DFT results

Within GGA-PBE, SrCaC2O6 in Pmc21 (+2.25% biaxial strain in the (001) plane) is found to have a volume of 13.1 Å³ per atom. Measurements on unstrained SrCaC2O6 (Pmc21) find a volume of 12.24 Å³/atom (diffraction).
Within GGA-PBE, Ba2Cd2BiAsF2 in No. 99 (+1% biaxial strain in the (001) plane) is found to have a hole mass (harmonic mean over directions) of 0.251 m_e, an energy relative to the unstrained cell of 1.106 meV/atom and a mean in-plane stress, positive in tension of 0.680 GPa.
Within GGA-PBEsol, the thallium copper tantalum sulfide TlCu2TaS4 in No. 40 (+1.2% biaxial strain in the (001) plane) (remark: doubtful) is found to have a mean electron effective mass of 0.81 electron masses.
NdCoAl intermetallic in No. 62 was studied in GGA-PBE, where its lattice constant a equals 7.485 Å, its lattice constant b equals 4.607 Å and its lattice constant c equals 6.675 Å.
Within r²SCAN, the gallium scandium aluminum oxide GaScAl2O6 in No. 51 (Pmma order with 67% unlike pairs) is found to have an energy relative to the Imm2 order of 14.77 meV/atom.
Within LDA, cotunnite-type stannous chloride is found to have a hole mass (harmonic mean over directions) of 1.391 m_e.
Within TPSS, zinc-blende gallium antimonide (+3% uniaxial strain along [111]) is found to have a calculated band gap of 0.00 eV. In the lab, unstrained GaSb (zincblende, F-43m) shows a band gap of 0.67 eV (300 K).
the cesium rubidium chloride CsRbCl2 in No. 123 (+1% biaxial strain in the (001) plane) was studied in RPBE, where its mean electron effective mass equals 0.38 electron masses.
TiHfCN in No. 166 (+1% uniaxial strain along [11-20]) was studied in GGA-PBEsol, where its mean transverse strain equals -0.215 %.
Within GGA-PBEsol, NbTi3Si3Ge in No. 6 (+1% uniaxial strain along [100]) is found to have a volume of 14.9 Å³ per atom.
ZnFeNiO4 in Imma (-0.5% biaxial strain in the (100) plane) was studied in CHGNet 0.3.0 (machine-learned potential), where its volume equals 10.6 Å³ per atom.
silicon-I was studied in LDA, where its longitudinal speed of sound in a polycrystal equals 8.801 km/s, its transverse speed of sound in a polycrystal equals 5.258 km/s and its elastic Debye temperature equals 643.0 K. As measured, it has a longitudinal speed of sound of 9 km/s (293 K), a transverse speed of sound of 5.3 km/s (cubic) and a Debye temperature of 645 K (cubic, single crystal).
Within PBE+D3(BJ), tungsten sulfoselenide in No. 187 (-1.2% biaxial strain in the (0001) plane) is found to have a lattice constant a of 3.177 Å, a lattice constant c of 25.05 Å, a density of 8.944 g/cm³, a mean distance to the nearest neighbour of 2.455 Å, a shortest distance from Se to its first shell of neighbours of 2.519 Å and a longest distance from Se to its first shell of neighbours of 2.525 Å.
titanium disulfide in No. 164 (+3% biaxial strain in the (0001) plane, other dimensions held) was studied in GFN1-xTB (tight binding) (remark: doubtful: it relaxed to a cell whose proportions differ from the given one's by over 8%), where its density of states within about 0.2 eV of the Fermi level equals 0.446 states/eV per atom, its mean Fermi velocity equals 0.959 10⁵ m/s, its energy relative to the unstrained cell equals 12.98 meV/atom and its mean in-plane stress, positive in tension equals 3.660 GPa.
SiGe in No. 44 was studied in SevenNet-l3i5 (machine-learned potential), where its formation energy equals 0.00 eV per atom.
Within GGA-PBEsol, GeSi4C5 in No. 82 (on the lattice of SnSi4C5) is found to have a lowest optical phonon at the zone centre (negative if imaginary) of 266.2 cm⁻¹, a mean electronic relative permittivity of 7.504 and a long-wavelength refractive index (mean over directions) of 2.739.